Calculated properties

Within rSCAN, a V_Ga⁰ center (next to 3 As and 1 P) in CuPt-ordered GaP0.5As0.5 [R3m] (cell size N_atoms = 28) (remark: doubtful: the moment doesn't fit the electron count, so bands are partly filled on this k-mesh) is found to have a net spin magnetic moment per cell of 1.111 Bohr magnetons and a largest atomic spin magnetic moment of 0.184 Bohr magnetons.
A neutral As vacancy in Al2PAs [R3m] (under +1.2% of biaxial strain in the (0001) plane ({111} on the underlying cubic axes), 52-atom cell, from the pure elements) was studied in DFT (PBEsol), where its E_form equals 4.0 eV.
Within DFT (PBEsol), a B_Ga⁰ center in calcite-type gallium orthoborate (40-atom simulation cell, with respect to the elemental phases) is found to have an E_form of 2.1 eV.
Within r2SCAN meta-GGA, a 2D slab of InS (indium(II) sulfide) [P6_3/mmc] (layer number N = 1) is found to have an ionization potential (IP) of 6.7 eV.
The (010) surface of BiSb [P21/m] (4.5 Å film) was studied in DFT (PBE), where its γ_surf equals 0.2 J/m^2.
A (110) slab of CoFe (~10 Å thick) was studied in DFT (PBEsol), where its work function Φ equals 5.0 eV.
The (010) face of Ti2CoPtSi2 [P2_1/m] (5.6 Å slab) was studied in DFT (PBE), where its theoretical energy gap equals 0.0 eV.
Within DFT (PBEsol), a (10-10) slab of CaMg2 (~11 Å thick) is found to have an a-axis lattice constant of 6.229 Å, a lattice constant b of 9.863 Å, a mean nearest-neighbour distance of 3.206 Å and a thickness between the outermost atoms of 9.076 Å.
The (101) face of RhCo2Pt3 [P4/mmm] (5.3 Å slab) was studied in DFT (PBE), where its theoretical energy gap equals 0.0 eV.
MgSnAs2 [R3m] was studied in RPBE (remark: without LO-TO splitting), where its top zone-centre optical mode equals 298 cm⁻¹.
H2CrO2 [Cmc2_1] was studied in vdW-DF-cx (remark: not the ground state), where its magnetization M equals 0.8 μ_B/atom.
A H_i⁰ center in Ba2NaOsO6 [Fm-3m] (cell size N_atoms = 30) was studied in DFT (PBE) (remark: doubtful), where its D(E) averaged from about 0.4 eV below to about 0.4 eV above EF equals 0.403 states/eV per atom, its spin polarization near the Fermi level equals 60.57 % and its net spin magnetic moment per cell equals 3.809 Bohr magnetons.
Within DFT (PBEsol), the (10-10) face of hexagonal cesium cadmium tribromide (19.8 Å slab) is found to have a γ_surf of 0.1 J/m^2.
An I_Te center in a sheet of TiPtSe3Te (1 out of 6) was studied in r2SCAN meta-GGA (remark: doubtful: it includes the strain energy of another functional's geometry), where its energy of substitution equals 0.0 eV.
Within DFT (PBEsol), an Ir_Ru center in RuNiGe2 [Pmn2_1] (1 out of 8) is found to have an energy of substitution of 0.1 eV.
Within DFT (PBEsol), Pt2Mo-type VNi2 [Immm] is found to have a heat of formation of -0.3 eV/atom.
Within BLYP, L12 ZrIr3 (remark: doubtful: it includes the strain energy of another functional's geometry) is found to have a heat of formation of -0.8 eV/atom.
Within PET-OMAD-S (machine-learned potential), InGa2Al2As5 [I-4m2] (remark: without LO-TO splitting) is found to have a top zone-centre optical mode of 369 cm⁻¹.
Within r2SCAN meta-GGA, a (111) slab of Sn (elemental tin) (thickness ≈ 8 Å, Ge substituted for the outermost Sn) (remark: doubtful) is found to have a work function Φ of 4.4 eV.
A Ge_In center in Ag6InSn [Pmm2] (1 out of 4) was studied in DFT (PBE), where its energy of substitution equals 0.2 eV.
The (010) surface of Cu2Al3 [C2/m] (17.5 Å film) was studied in DFT (PBEsol), where its mean nearest-neighbour distance equals 2.521 Å, its geometric slab thickness excluding atomic radii equals 16.53 Å and its min. internuclear distance equals 2.459 Å.
A Hg_Ag center in LiAgCl2 [I4_1/amd] (1 out of 8) was studied in r2SCAN meta-GGA (remark: doubtful: it includes the strain energy of another functional's geometry), where its energy of substitution equals 1.0 eV.
Within r2SCAN meta-GGA, TaNb3O10 [Pm] is found to have a cell volume per atom of 17 Å3/atom.
In experiments on Ba2PCl (R-3m), the volume is 35.15 Å³/atom (diffraction). Ba2PCl [R-3m] was studied in SevenNet-l3i5+D3(BJ) (machine-learned potential), where its cell volume per atom equals 35 Å3/atom.
The (11-20) surface of Ba2N [R-3m] (7.9 Å film) was studied in r2SCAN meta-GGA, where its γ_surf equals 0.2 J/m^2.
Experimentally, HgS (F-43m) has an optical gap of 0.54 eV (film, absorption edge from transmission and reflection). Within HSE06 hybrid DFT, β-mercury(II) sulfide [F-43m] is found to have a theoretical energy gap of 0.5 eV.
Within PBEsol+U, CaCu5-type GdCo5 (remark: not the ground state) is found to have a D(E) averaged from about 0.4 eV below to about 0.4 eV above EF of 1.493 states/eV per atom, a spin polarization near the Fermi level of -64.55 % and a largest atomic spin magnetic moment of 6.768 Bohr magnetons.
The (110) face of W4Ag [I4/mmm] (6.8 Å slab) was studied in DFT (PBEsol), where its mean nearest-neighbour distance equals 2.638 Å, its geometric slab thickness excluding atomic radii equals 4.899 Å and its min. internuclear distance equals 2.589 Å.
The (11-20) face of ordered Si0.5Ge0.25Sn0.25 [P3m1] (H-passivated thin film, t = 6.2 Å) was studied in DFT (PBE), where its excess energy per unit surface area vs. the bulk and free H2 molecules equals 0.202 J/m^2.
Within DFT (PBEsol), the (110) surface of HfZrN2 [P4/mmm] (9.1 Å film) is found to have a D(E) averaged from about 0.2 eV below to about 0.2 eV above EF of 0.412 states/eV per atom.
Within PET-MAD-S 1.6 (machine-learned potential), a V_Sn⁰ center in Zr6AlSn [Pm-3] (32-atom simulation cell, with respect to the elemental phases) is found to have an E_form of 4.0 eV.
A neutral Mo vacancy (site 1 of 2) in Mo3CrN4 [P-6m2] (32-atom cell, from the pure elements) was studied in SevenNet-0 (machine-learned potential), where its E_form equals 1.3 eV.